Computed values

monoclinic Cd3MgS2Te2 (Cm) by TM (remark: doubtful) → hole mass (harmonic mean over directions) 0.311 m_e
orthorhombic InSc2YN4 (Imma), (110) face, slab thickness = 11.5 Å by mBEEF → electron affinity 2.32 eV
tetragonal Ni4CoFeS8 (I-4m2), neutral vacant S site (VS) (next to 1 Co and 3 Ni), 28-atom supercell, elemental reference states by hybrid DFT (HSE06) (remark: doubtful: it includes the strain energy of another functional's geometry) → formation energy 1.67 eV
monoclinic Hf4S (P2/c) by rMS-RPBEl → density of states within about 0.2 eV of the Fermi level 0.540 states/eV per atom
MgTiIrGa (F-43m), (110) surface, 10.9 Å film by DFT (r2SCAN) → mean distance to the nearest neighbour 2.594 Å, distance between the film's outermost nuclei 10.49 Å, shortest distance between two atoms 2.508 Å
tetragonal Au3Mn (I4/mmm), (100) face, slab thickness = 4.0 Å by hybrid DFT (HSE06) → work function 4.81 eV
ScAsSe (Pnma) by HISS → computed band gap 0.60 eV
orthorhombic Pt4Ti3Si4 (Immm) by DFT (r2SCAN) → computed band gap 0.00 eV
Y2CS (R-3m), Si substituting for C, 1 in 7 by DFT (r2SCAN) → substitution energy 0.82 eV
Au6Ag2Zn3 (C2/m), (100) surface, 9.2 Å film by hybrid DFT (HSE06) → computed band gap 0.00 eV
tetragonal Ir2LaB2C (I4/mmm) by DFT (PBEsol) → density of states within about 0.2 eV of the Fermi level 0.402 states/eV per atom
monoclinic Ge6SSeTe4 (Pm), neutral vacant Ge site (VGe) (next to 2 S, 2 Se and 2 Te), 24-atom supercell, elemental reference states by hybrid DFT (HSE06) (remark: doubtful: it includes the strain energy of another functional's geometry) → formation energy 0.23 eV
zinc-blende magnesium selenide, Rh incorporated on the Mg sublattice (RhMg), 6.25% Rh doping by MGGAC → net spin moment of the cell 3.001 μB, largest spin moment on one atom 2.085 μB
TaWC2 (P-6m2) by hybrid DFT (HSE06) → density of states within about 0.2 eV of the Fermi level 0.348 states/eV per atom
YCu2Si2 (I4/mmm), (100) surface, 7.9 Å film by hybrid DFT (HSE06) → density of states within about 0.2 eV of the Fermi level 0.308 states/eV per atom
hexagonal AlCuZr (P-6m2), (11-20) face, slab thickness = 6.3 Å by hybrid DFT (HSE06) (remark: doubtful: it includes the strain energy of another functional's geometry) → surface energy 1.90 J/m2
tetragonal Pd12La3Ca (P4/mmm), neutral vacant Pd site (VPd) (site 5 of 5), simulation box of 32 atoms by DFT (PBEsol) → density of states within about 0.4 eV of the Fermi level 0.494 states/eV per atom
CaLaZnIn (F-43m), (110) surface, 10.7 Å film by HISS → work function 3.41 eV
rhombohedral Sn4Co3 (R-3m), neutral vacant Sn site (VSn) (6-fold site), simulation box of 28 atoms by vdW-DF-cx → density of states within about 0.4 eV of the Fermi level 0.925 states/eV per atom, spin polarisation near the Fermi level -25.27 %, net spin moment of the cell 5.399 μB, largest spin moment on one atom 0.991 μB
tetragonal CoLaGe3 (I4mm) by MACE-MPA-0 (machine-learned potential) → volume 18.9 Å³/atom [measured: volume 18.67 Å³/atom (diffraction)]
trigonal Y3Mg8Ca (P3m1) by DFT (r2SCAN) → lattice constant a 6.089 Å, lattice constant c 9.924 Å
hexagonal GaAuSc (P63/mmc), (11-20) face, slab thickness = 8.8 Å by mBEEF → density of states within about 0.2 eV of the Fermi level 0.544 states/eV per atom
tetragonal NiRb2Br4Cl2 (I4/mmm), (101) face, slab thickness = 17.3 Å by DFT (r2SCAN) → electron affinity 5.88 eV
La2Au3Cu (Pmm2), neutral Cu vacancy, 24-atom cell, from the pure elements by DFT (r2SCAN) → formation energy 0.48 eV